Computed values

[HSE06] Ti4C2SnPb (No. 10): v_L (polycrystal) = 5.498 km s⁻¹, v_t (polycrystal) = 2.965 km s⁻¹, θ_D from the mean sound velocity = 398.0 K
[r2SCAN] tetrataenite (NiFe): v_L (polycrystal) = 5.949 km s⁻¹, v_t (polycrystal) = 3.081 km s⁻¹, θ_D from the mean sound velocity = 459.4 K [expt.: NiFe (alloy, Fm-3m): Debye temperature = 419 K (from elastic constants, from low-temperature single-crystal elastic constants)]
[MACE-MPA-0 (machine-learned potential)] ZnIrTaMg (No. 216): v_L (polycrystal) = 4.288 km s⁻¹, v_t (polycrystal) = 2.062 km s⁻¹, θ_D from the mean sound velocity = 274.5 K
[PBEsol] Zr8OsRu (P-1): v_L (polycrystal) = 4.726 km s⁻¹, v_t (polycrystal) = 2.467 km s⁻¹, θ_D from the mean sound velocity = 302.8 K
[MACE-MPA-0 (machine-learned potential)] VRuRhZn (F-43m): v_L (polycrystal) = 5.688 km s⁻¹, v_t (polycrystal) = 2.709 km s⁻¹, θ_D from the mean sound velocity = 379.9 K
[r2SCAN] Al4Au2PtPdCa2 (No. 38): v_L (polycrystal) = 4.061 km s⁻¹, v_t (polycrystal) = 1.800 km s⁻¹, θ_D from the mean sound velocity = 224.4 K
[PET-MAD-S 1.6 (machine-learned potential)] AgScFr2Cl6 (No. 225): v_L (polycrystal) = 3.208 km s⁻¹, v_t (polycrystal) = 1.808 km s⁻¹, θ_D from the mean sound velocity = 194.8 K
[PBEsol] Pt4ZrHfSc2La2 (No. 21): v_L (polycrystal) = 3.836 km s⁻¹, v_t (polycrystal) = 1.667 km s⁻¹, θ_D from the mean sound velocity = 198.9 K
[PET-MAD-S 1.6 (machine-learned potential)] B3 AlP: v_L (polycrystal) = 7.811 km s⁻¹, v_t (polycrystal) = 4.504 km s⁻¹, θ_D from the mean sound velocity = 543.8 K [expt.: Debye temperature = 687 K (300 K)]
[PET-OMat-S (machine-learned potential)] V (Im-3m): v_L (polycrystal) = 5.372 km s⁻¹, v_t (polycrystal) = 1.371 km s⁻¹, θ_D from the mean sound velocity = 196.0 K [expt.: longitudinal speed of sound = 6.027 km/s (298 K, quasi-isotropic), transverse speed of sound = 2.78 km/s (polycrystal, 293 K), Debye temperature = 390 K (bcc, mean value)]
[PBEsol] NbVNi6 (P-6m2): v_L (polycrystal) = 6.429 km s⁻¹, v_t (polycrystal) = 3.377 km s⁻¹, θ_D from the mean sound velocity = 500.1 K
[PET-MAD-S 1.6 (machine-learned potential)] Ga2Ta3N (No. 213): v_L (polycrystal) = 5.055 km s⁻¹, v_t (polycrystal) = 2.933 km s⁻¹, θ_D from the mean sound velocity = 400.4 K